Simulation summary

MACE-MPA-0 (machine-learned potential) run on tetragonal thallium aluminum sulfide (TlAlS2) (space group I-4m2) finished: atomic volume = 23.3 Å³/atom
r2SCAN+rVV10 run on cubic copper nickel hydride (CuNiH3) (space group Pm-3m) finished: atomic volume = 6.4 Å³/atom
HSE06 hybrid DFT run on ZrMgSi (space group P-6m2) finished: atomic volume = 18.3 Å³/atom
r2SCAN meta-GGA run on CaTiO3 (space group R-3) finished: atomic volume = 12.1 Å³/atom; vs observed: CaTiO3 (Pnma): volume 11.18 Å³/atom (diffraction)
WC run on cubic intermetallic RhPdCuAl (space group F-43m), at p = 6 GPa finished: atomic volume = 12.9 Å³/atom
r2SCAN meta-GGA run on tetragonal scandium oxide (Sc2O) (space group P4/nmm) finished: atomic volume = 15.3 Å³/atom
HSE06 hybrid DFT run on Cs2Ag2HfSe4 (space group C222) finished: atomic volume = 32.9 Å³/atom
HSE06+D3 run on orthorhombic silicon disulfide (space group Ibam) finished: atomic volume = 26.1 Å³/atom; vs observed: volume 24.96 Å³/atom (diffraction)
rev-vdW-DF2 run on tetragonal silver aluminum sulfide (space group P-4m2), at p = 0.5 GPa finished: atomic volume = 21.2 Å³/atom; vs observed: AgAlS2 (P3m1) at ambient pressure: volume 18.14 Å³/atom (diffraction)
DFT (PBEsol) run on hexagonal strontium sulfide (space group P6_3/mmc) finished: atomic volume = 27.0 Å³/atom; vs observed: SrS (Fm-3m): volume 27.26 Å³/atom (diffraction)
DFT-LDA run on tetragonal intermetallic HfPd2Cu (space group P4/mmm) finished: atomic volume = 14.7 Å³/atom
r2SCAN+D3(BJ) run on GaAlTe3 (space group Cmc21) finished: atomic volume = 29.3 Å³/atom
PBEsol+D3 run on SrMg2As2 (space group P-3m1) finished: atomic volume = 24.3 Å³/atom
DFT-LDA run on monoclinic indium telluride (In2Te) (space group C2/m), ε_biax = -3% in the (001) plane finished: atomic volume = 27.7 Å³/atom
r2SCAN meta-GGA run on rhombohedral ordered Mg0.4Hg0.2Zn0.4Te (space group R3m) finished: atomic volume = 32.0 Å³/atom
PET-OMat-S (machine-learned potential) run on HfTiS4 (space group Pmn21) finished: atomic volume = 22.6 Å³/atom
r2SCAN meta-GGA run on orthorhombic intermetallic Ti2Pb (space group Cmcm) finished: atomic volume = 19.1 Å³/atom
SOGGA run on ThCr2Si2-type SrCo2Si2 (space group I4/mmm), -1% biaxial strain in the (001) plane finished: atomic volume = 15.6 Å³/atom
r2SCAN meta-GGA run on hexagonal zirconium niobium nitride (ZrNbN2) (space group P-6) finished: atomic volume = 12.3 Å³/atom
r2SCAN meta-GGA run on TiWPtAl3 (space group Amm2) finished: atomic volume = 15.0 Å³/atom
TM run on tetragonal intermetallic Ti3Rh2Ag (space group P4/mmm) (remark: doubtful) finished: atomic volume = 15.5 Å³/atom
DFT (PBEsol) run on CsRbLi4I6 (space group C2/m) finished: atomic volume = 34.8 Å³/atom
DFT (PBEsol) run on Ba2Al2O5 (space group I-42m) finished: atomic volume = 13.9 Å³/atom
r2SCAN meta-GGA run on hexagonal intermetallic ZrCu5 (space group P6/mmm) finished: atomic volume = 13.6 Å³/atom
r2SCAN+D3(BJ)-ATM+SOC run on Ti3NbC3N (space group Amm2) finished: atomic volume = 10.2 Å³/atom
r2SCAN meta-GGA run on tetragonal intermetallic MnCo5Pt2 (space group I4/mmm) finished: atomic volume = 12.6 Å³/atom
optB88-vdW run on BaCaAs2 (space group P-6m2), +2% uniaxial strain along [1-100] finished: atomic volume = 31.9 Å³/atom
DFT (PBEsol) run on CdGa4Bi4Se (space group R3m) finished: atomic volume = 31.0 Å³/atom
vdW-DF3-opt2 run on tetragonal Si4C3Ge (space group I-42m) finished: atomic volume = 12.6 Å³/atom
r2SCAN meta-GGA run on PtAgCu3 (space group R3m) finished: atomic volume = 13.6 Å³/atom
DFT (PBEsol) run on cubic intermetallic ScYAuAg (space group F-43m) finished: atomic volume = 20.9 Å³/atom
r2SCAN meta-GGA run on monoclinic strontium calcium lead telluride (Sr2CaPbTe4) (space group P2/m) finished: atomic volume = 35.8 Å³/atom